| Compound | Symmetry | Case | lab value | Theory | Volume [Å³ per atom] |
|---|---|---|---|---|---|
| hexagonal diamond Si | P63/mmc | - | Si (Fd-3m): volume 20.02 Å³/atom (300 K, diffraction) | SCAN | 20.0 |
| RuO2 | P42/mnm | +3% biaxial strain in the (001) plane | unstrained RuO2 (P42/mnm): volume 10.46 Å³/atom (diffraction) | GFN1-xTB (tight binding) | 10.9 |
| ordered CdSe0.75S0.25 | Cm | - | - | Stillinger-Weber (force field) | 26.9 |
| tantalum phosphide (TaP) | P-6m2 | - | - | SevenNet-l3i5 (machine-learned potential) | 16.0 |
| anhydrite (CaSO4) | Cmcm | - | volume 12.73 Å³/atom (diffraction) | GGA-PBEsol | 12.6 |
| alpha-germanium telluride | - | -1% biaxial strain in the (0001) plane | unstrained GeTe (Fm-3m): volume 27.27 Å³/atom (diffraction) | PET-OMAD-S (machine-learned potential) | 25.9 |
| cubic perovskite CsCaF3 | Pm-3m | - | - | GGA-PBEsol | 18.1 |
| 2H-silicon carbide | P6_3mc | -1.6% biaxial strain in the (11-20) plane | unstrained SiC (P63mc): volume 10.34 Å³/atom (diffraction) | MACE-MPA-0 (machine-learned potential) | 10.4 |